DFT results

crystal, space group, system, observed, theory, average volume per atom [Å^3/atom]
orthorhombic H3GaNF3, #39, +1.5% isotropic strain within the (010) plane, unstrained H3GaNF3 (Aem2): volume = 9.14 Å³/atom (diffraction), r2SCAN, 9